Calculated properties

[HSE06@PBE] ZrHf3O8 (Cmmm), (010) surface, 10.4 Å film: theoretical E_g = 4.63 eV
[HSE06@PBE] ordered Ga0.5Al0.5N (P3m1, trigonal): theoretical E_g = 4.29 eV
[BLYP] ordered Sn0.25Si0.25Ge0.5 (P63mc, hexagonal): theoretical E_g = 0.00 eV
[PBE0@PBE] wurtzite Si0.5Ge0.5 (P63mc, hexagonal), (10-10) slab, slab thickness 3.4 Å, H-passivated: theoretical E_g = 2.97 eV; vs measured: Si0.5Ge0.5 (alloy, amorphous): optical gap 1.43 eV (film, hydrogenated a-Si,Ge:H, about 50 at.% Ge, magnetron sputtered, Tauc plot)
[r2SCAN meta-GGA] Pb3C2Ge (P3m1), (11-20) surface, 4.0 Å film: theoretical E_g = 0.61 eV
[r2SCAN meta-GGA] Ti2CN (P4/mmm), (110) surface, 6.4 Å film: theoretical E_g = 0.00 eV
[SCAN] YSc2GaN4 (P1): theoretical E_g = 1.06 eV
[PBE+D3] Bi2Sb2S3Se3 (P1): theoretical E_g = 0.37 eV
[HSE06@PBE] arsenic triselenide (C2/m, monoclinic): theoretical E_g = 0.92 eV; vs measured: As2Se3 (amorphous): optical gap 1.76 eV (298 K, Tauc gap)
[PBE+D3(BJ)] GeSiO4 (Pmn21), (100) surface, 4.1 Å film: theoretical E_g = 0.47 eV
[vdW-DF-cx] sodium selenate (Fddd, orthorhombic): theoretical E_g = 3.56 eV
[HSE06@PBE] Hf2ZrS4Te2 (C2/m), sheet, 1 layer: theoretical E_g = 1.37 eV
[HSE06@PBE] orthorhombic antimony selenide (Pnma, orthorhombic), 2D sheet, 1 ML: theoretical E_g = 1.27 eV; vs measured: bulk Sb2Se3 (orthorhombic, (Sb2Se3)n ribbons along c, Pnma): band gap 1.29 eV (single crystal, 300 K, optical absorption)
[HSE06 hybrid DFT] GeSi2N4 (P21/m, monoclinic), (010) slab, 5.9-Å-thick slab: theoretical E_g = 2.84 eV
[DFT-LDA] Hf2TaC3 (Immm, orthorhombic): theoretical E_g = 0.00 eV
[GW (G₀W₀@PBE)] rock-salt NaF (Fm-3m): theoretical E_g = 10.45 eV; vs measured: band gap 11.5 eV
[HSE06 hybrid DFT] galena (lead sulfide): theoretical E_g = 0.96 eV; vs measured: band gap 0.4 eV (298 K)
[DFT (PBEsol)] HfZr2Ni3Sn3 (Imm2, orthorhombic): theoretical E_g = 0.46 eV
[PBE+D3] strontianite (strontium carbonate), (001) slab, 17.0-Å-thick slab (remark: doubtful): theoretical E_g = 4.31 eV
[r2SCAN meta-GGA] TaTi3O8 (Pmmm, orthorhombic): theoretical E_g = 0.00 eV
[DFT (PBEsol)] Cd3SSe2 (Imm2, orthorhombic), (010) slab, 6.4-Å-thick slab: theoretical E_g = 1.61 eV
[DFT (PBEsol)] In2NbVO6 (R-3, rhombohedral): theoretical E_g = 0.00 eV
[DFT (PBE)] ordered BiSbSe0.5Te2.5 (P1, triclinic): theoretical E_g = 0.15 eV
[DFT-LDA] ordered Ta0.5Nb0.5N (Imm2, orthorhombic), (010) slab, 5.7-Å-thick slab: theoretical E_g = 0.00 eV
[HSE06@PBE] α-NaS (P-62m), (10-10) surface, 17.7 Å film: theoretical E_g = 1.49 eV
[r2SCAN+D3(BJ)] ordered Sb2Se1.5Te1.5 (C2/m, monoclinic), 2D sheet, 1 ML: theoretical E_g = 0.78 eV; vs measured: bulk Sb2Se1.5Te1.5 (alloy): optical gap 0.09 eV (optical properties)
[HSE06@PBE] zinc selenide, (110) slab, 14.2-Å-thick slab: theoretical E_g = 2.53 eV; vs measured: bulk ZnSe (zincblende, F-43m): band gap 2.82 eV (direct)
[r2SCAN meta-GGA] tellurium (Pm-3m, cubic): theoretical E_g = 0.00 eV; vs measured: Te (P3121): band gap 0.34 eV (298 K)
[HSE06 hybrid DFT] ScInN2 (P4/mmm): theoretical E_g = 1.81 eV
[DFT (PBEsol)] B3As2Sb (P3m1, trigonal): theoretical E_g = 0.60 eV
[PBE0@PBE] Cs2SnI6 (Fm-3m), (111) surface, 20.9 Å film: theoretical E_g = 1.84 eV
[PBE+D3(BJ)] monoclinic indium monoselenide, 2D sheet, 2 layers thick: theoretical E_g = 1.46 eV; vs measured: InSe (R3m): band gap 1.47 eV (nanostructure, 5 layers, 300 K, Photoluminescence)